Calculated properties

[r²SCAN] hexagonal diamond silicon, (10-10) in-plane biaxial strain of +3%, no out-of-plane cell relaxation: computed smallest direct gap = 1.201 eV; vs lab value: unstrained Si (phase not stated): smallest direct gap = 3.4 eV (4.2 K, at the Γ point)
[GGA-PBEsol] AlB2-type zirconium diboride (P6/mmm), uniaxial strain ∥ [11-20]: +1.6%: electron-phonon coupling constant λ = 0.118, electrons' mean free path at 300 K = 49.01 nm
[RPBE] BaMg₄ (I4/mmm): volume = 33.2 Å³/atom
[GGA-PBEsol] TiNbSi (P3m1) (remark: without LO-TO splitting): highest zone-center phonon frequency = 402 cm-1
[HSE06@PBE] β-SrCN2 (R-3m), +0.8% biaxial strain in the (0001) plane: computed band gap = 4.33 eV
[GGA-PBEsol] CaTiO₃ (calcium titanate) (R-3): volume = 12.0 Å³/atom; vs lab value: CaTiO3 (Pnma): volume = 11.18 Å³/atom (diffraction)
[MACE-MPA-0 (machine-learned potential)] LaIrSi3 (I4mm): volume = 18.3 Å³/atom; vs lab value: volume = 17.99 Å³/atom (diffraction)
[HSE06@PBE] 2H-SnS2 (P-3m1), +0.8% biaxial strain in the (0001) plane: computed smallest direct gap = 2.343 eV; vs lab value: unstrained SnS2 (CdI2 type (C6), P-3m1): smallest direct gap = 2.88 eV (direct transition, optical absorption)
[LDA] calcite-type InBO3 (R-3c): volume = 10.1 Å³/atom; vs lab value: volume = 10.36 Å³/atom (296 K, diffraction)
[GGA-PBEsol] B2 RuAl (Pm-3m): elastic Debye temperature = 533.1 K
[r²SCAN] TaAlRu2 (P4/mmm): density = 11.70 g/cm³, mean distance to the nearest neighbour = 2.657 Å, lattice constant a = 3.099 Å, lattice constant c = 6.060 Å, mean distance from the Al site to its 12 nearest neighbours = 2.788 Å
[r²SCAN+SOC] A15 Nb₃Ga: density of states within about 0.2 eV of the Fermi level = 1.414 states/eV per atom
[r²SCAN] hcp zinc (P6₃/mmc): resistivity times mean free path, ρλ (in the basal plane) = 11.79 10⁻¹⁶ Ω m², resistivity times mean free path, ρλ (along c) = 7.037 10⁻¹⁶ Ω m²
[r²SCAN] epsilon-zirconium dihydride: volume = 9.2 Å³/atom; vs lab value: volume = 9.13 Å³/atom (diffraction)
[GGA-PBEsol] wurtzite zinc sulfide (P6₃mc): volume = 19.2 Å³/atom; vs lab value: volume = 19.81 Å³/atom (diffraction)
[LDA] SnP₃ (tin triphosphide) (R-3m): density of states within about 0.2 eV of the Fermi level = 0.226 states/eV per atom